compound; space group; system; functional; remark; ΔEf [eV atom⁻¹]; experiment
Ni3Cd2Sn2; C2/m; -; PET-OMat-S (machine-learned potential); -; -0.10; -
N2 Si1 Zn1; R3m, #160; -; PBE; -; -0.46; -
2H-AgAlO2; -; -; PW91; doubtful: it includes the strain energy of another functional's geometry; -2.06; -
C1 I1 Y1; C2/m, #12; -; PET-OMat-S (machine-learned potential); doubtful: it includes the strain energy of another functional's geometry; -0.98; -
PtAs2; Pa-3; -; PW91; -; -0.52; formation enthalpy -175.7 kJ/mol (powder, 298 K, torsion effusion decomposition pressures)
Ba1 O9 Sr2 Ti3; P-3m1, #164; -; LDA; -; -3.55; -
Al2 In1 N5 Sc2; R-3m, #166; -; PBEsol; -; -1.25; -
Re1 S1 Se1; P-3m1, #164; 2D sheet, 1 layer; PET-OMAD-S (machine-learned potential); doubtful: it includes the strain energy of another functional's geometry; -0.22; -
In6P5As; C222; -; PBEsol; -; -0.22; -
PbSn4Se5; I4/mmm; -; PET-OMat-S (machine-learned potential); -; -0.46; -
Hf1 O4 Sn1; P2/c, #13; -; MACE-MPA-0+D3(BJ) (machine-learned potential); -; -2.77; -
As1 Ba1 F1 Zn1; P4/nmm, #129; -; PBEsol; -; -1.88; -
O1 Pb1; P4/nmm, #129; -; MACE-MPA-0 (machine-learned potential); doubtful: it includes the strain energy of another functional's geometry; -1.24; formation enthalpy -217.3 kJ/mol (litharge, 298 K)
La1 Pb1 Sn2; P4/mmm, #123; -; WC; doubtful: it includes the strain energy of another functional's geometry; -0.58; -
O2 Zr1; Pnma, #62; -; PBEsol; -; -3.35; O2 Zr1 (baddeleyite, P21/c): formation enthalpy -1097.5 kJ/mol (298.15 K)
ordered Zn0.25Cd0.75P2; C222, #21; -; PBE+D3; -; -0.15; -
C3 Mo2 N3 Nb1 Ta2 W1; Cm, #8; -; r2SCAN; -; -0.62; -
Al2 Ga1 Li3 S6; C2, #5; -; MACE-MPA-0+D3(BJ) (machine-learned potential); -; -1.09; -
PtPdSi2; Pmn21; -; PBE; doubtful: it includes the strain energy of another functional's geometry; -0.55; -
Sc5InN6; C2/m; -; rSCAN; doubtful: it includes the strain energy of another functional's geometry; -1.82; -
ordered Sn0.625Si0.25Ge0.125; I-42m, #121; -; PET-MAD-S 1.6 (machine-learned potential); -; 0.11; -
ordered Hf0.75Zr0.25; Imm2, #44; -; PBE; -; 0.00; -
ordered Mg0.5Zn0.5Se; R3m, #160; -; MACE-MPA-0 (machine-learned potential); -; -0.98; -
Al3 As8 Ga2 In3; Pm, #6; -; LDA; -; -0.32; -
CrVO4-III; -; -; PBE; doubtful: it includes the strain energy of another functional's geometry; -2.27; -
Te2 Ti1; Fd-3m, #227; -; PBEsol; -; -0.66; Te2 Ti1 (P-3m1): formation enthalpy -50.9 kcal/mol
ordered Ga0.8Al0.2As; Cm, #8; -; PET-OMat-S (machine-learned potential); -; -0.36; -
Ga3AlAs4; R3m; -; r2SCAN; doubtful: it includes the strain energy of another functional's geometry; -0.50; -
Al1 Bi1 O6 Sc2; R3, #146; -; SCAN; -; -3.05; -
Hf4C3N; Pm-3m; -; PET-MAD-S 1.6 (machine-learned potential); -; -1.38; -
Hf1 N3 Nb1 Ta1; Cm, #8; -; MACE-MPA-0 (machine-learned potential); -; -1.32; -
Hg2 Pr1; P6/mmm, #191; -; PBE; not the ground state; -0.51; -